Calculated properties

| Crystal | Space group | Case | Functional | Remark | Result | expt. |
|---|---|---|---|---|---|---|
| Ruddlesden–Popper Sr₃V₂O₇ | - | - | r2SCAN+U | the magnetic order is undecided | largest atomic moment 0.75 μB; magnetisation 0.00 T | - |
| Cd₂ZnSe₂S | Cmc2₁ | - | a fit to the RPA's screening (on r2SCAN's bands) | - | inverse range of the screening 1.21 Å⁻¹ | - |
| CoZnGa | P4/nmm | j: 0.2, double counting: fixed, bands: pbesol, kelvin: 600 | PBEsol+DMFT at 600 K with J = 0.2 eV and a fixed double counting, paramagnetic | - | paramagnet's gap by DMFT 0.0 eV; mass enhancement by DMFT 1.53; electronic heat capacity coefficient γ by DMFT, per formula unit 12.5 mJ/(mol K²); paramagnet's largest lasting local moment along one axis by DMFT 0.24 μB; largest instantaneous local moment along one axis by DMFT 1.27 μB | - |
| cubic CeO₂(111) surface | - | - | DFT-r2SCAN | - | surface energy 0.86 J/m2 | CeO2 (Fm-3m): mean surface energy = 0.86 J/m² (surface enthalpy, hydrated surface, averaged over facets, calorimetry on nanoparticles) |
| TaBeB | P6̄m2 | - | DFT-r2SCAN | - | bulk modulus 255 GPa | - |
| rocksalt SrSe | - | - | AFQMC on cohesion (against r2SCAN) | - | correction by AFQMC to the cohesive energy -0.02 eV per atom | - |
| BaIn₂Sb₄(001) surface | Pnma | - | r2SCAN+rVV10 | - | ionization potential 3.38 eV | - |
| Eu₃Pd₃ZnAs₄ | Pmmm | - | DFT-r2SCAN | - | volume 20.8 Å³/atom | - |
| Ca₂V₃O₈ | C2/m | - | DFT-HSE06 | the magnetic order is undecided | magnetic moment 0.23 μB/atom | - |
| TiCoRuAl | F4̄3m | - | mBJ | - | calculated excess of the least direct gap over the band gap in mBJ 0.00 eV | - |
| β-SbO2 | C2/c | - | DFT-HSE06 | - | calculated least direct gap 3.57 eV | SbO2 (Pna21): band gap = 3.26 eV (powder, UV-vis absorption at room temperature) |
| Sc3AsTe3 | P21/m | (001) surface | r2SCAN+rVV10 | - | surface energy 0.39 J/m2 | - |
| chalcopyrite ZnGeP₂(211) surface | - | - | DFT-r2SCAN | - | surface energy 0.97 J/m2 | - |
| AlTi4Se4S4 | F-43m | - | DFT-r2SCAN | - | bulk modulus 60 GPa | - |
| Ni₂SiO₄ | Fd3̄m | u: 6.0, double counting: following, bands: r2scan, kelvin: 600 | r2SCAN+DMFT at 600 K with U = 6 eV | - | magnetic ions' share of the states at the poorer edge of the gap by DMFT, taken as 0 if there is no gap or a wide band sets it 57 % | - |
| olivine-type Mg2SiS4 | Pnma | - | DFT-r2SCAN | - | formation energy -1.33 eV/atom | - |